Simulation summary

VBaKO₄ (Pnma) by DFT-r2SCAN -> electronic part of the relative permittivity at the r²SCAN level 3.23
antimonselite (antimony selenide) by DFT-r2SCAN -> electronic part of the relative permittivity at the r²SCAN level 14.94; vs experiment: electronic permittivity = 15.1 (Sb2S3 type, single crystal, along c, 300 K, infrared reflectivity)
SnHfSrBaO₆ (F-43m) by DFT-r2SCAN -> electronic part of the relative permittivity at the r²SCAN level 4.05
β-beryllium oxide by DFT-r2SCAN -> electronic part of the relative permittivity at the r²SCAN level 2.88; vs experiment: BeO (wurtzite, P63mc): electronic permittivity = 2.95
Cu₃AsS₄ (Pmn2₁) by DFT-r2SCAN -> electronic part of the relative permittivity at the r²SCAN level 14.48
RhAgS₂ (R3m) by DFT-r2SCAN -> electronic part of the relative permittivity at the r²SCAN level 14.50
AlMgLa₃S₇ (P6₃) by DFT-r2SCAN -> electronic part of the relative permittivity at the r²SCAN level 6.01
fergusonite yttrium niobate (C2/c) by DFT-r2SCAN -> electronic part of the relative permittivity at the r²SCAN level 4.47
Ba₅OS₄ (I4) by DFT-r2SCAN -> electronic part of the relative permittivity at the r²SCAN level 4.33
pyrite-type zinc diselenide by DFT-r2SCAN -> electronic part of the relative permittivity at the r²SCAN level 10.22
Sr3GeO5 (I4/mcm) by DFT-r2SCAN -> electronic part of the relative permittivity at the r²SCAN level 3.42
Ga₂Se₅ (C2/m) by DFT-r2SCAN -> electronic part of the relative permittivity at the r²SCAN level 8.78
Ga₂Cd₃Te₆ (C2) by DFT-r2SCAN -> electronic part of the relative permittivity at the r²SCAN level 8.31
Ta₃TeI₃Br₄ (P3m1) by DFT-r2SCAN -> electronic part of the relative permittivity at the r²SCAN level 7.03
zinc diphosphide (ZnP₂) (P4₁2₁2) by DFT-r2SCAN -> electronic part of the relative permittivity at the r²SCAN level 9.01
PdBaTeO₆ (P312) by DFT-r2SCAN -> electronic part of the relative permittivity at the r²SCAN level 4.42
Sn₂Zn₂SbP₃ (C2) by DFT-r2SCAN -> electronic part of the relative permittivity at the r²SCAN level 12.34
ScPr₈Cs₂₄Sb₁₅O₄₈ (P3m1) by DFT-r2SCAN -> electronic part of the relative permittivity at the r²SCAN level 3.49
In3AlO6 (R-3) by DFT-r2SCAN -> electronic part of the relative permittivity at the r²SCAN level 3.99
InGeSe₃ (P-31m) by DFT-r2SCAN -> electronic part of the relative permittivity at the r²SCAN level 8.20
diopside (calcium magnesium metasilicate) by DFT-r2SCAN -> electronic part of the relative permittivity at the r²SCAN level 2.85
AgC₆O₂N₂H₅S (P2₁/c) by DFT-r2SCAN -> electronic part of the relative permittivity at the r²SCAN level 3.52
Hf₂LaF₁₁ (Ibam) by DFT-r2SCAN -> electronic part of the relative permittivity at the r²SCAN level 2.29
HfZnO₃ (R-3c) by DFT-r2SCAN -> electronic part of the relative permittivity at the r²SCAN level 4.38
Hg₂NaO₂I (P6₂22) by DFT-r2SCAN -> electronic part of the relative permittivity at the r²SCAN level 4.85
HfBaSe₃ (P-1) by DFT-r2SCAN -> electronic part of the relative permittivity at the r²SCAN level 10.03
GaMg₂CuS₄ (I-4) by DFT-r2SCAN -> electronic part of the relative permittivity at the r²SCAN level 5.11
chalcopyrite copper gallium telluride by DFT-r2SCAN -> electronic part of the relative permittivity at the r²SCAN level 11.53; vs experiment: electronic permittivity = 8 (chalcopyrite, from refractive index squared)
tin monosulfide (SnS) (Pnma) by DFT-r2SCAN -> electronic part of the relative permittivity at the r²SCAN level 14.85; vs experiment: electronic permittivity = 19 (single crystal, along b, 300 K, oscillator fit to polarised far-infrared reflectivity)
CuCd2GaSe4 (I-42m) by DFT-r2SCAN -> electronic part of the relative permittivity at the r²SCAN level 8.16
ZnCd₂Te₃ (Imm2) by DFT-r2SCAN -> electronic part of the relative permittivity at the r²SCAN level 7.68
Y2Ge3O9 (P63/m) by DFT-r2SCAN -> electronic part of the relative permittivity at the r²SCAN level 3.16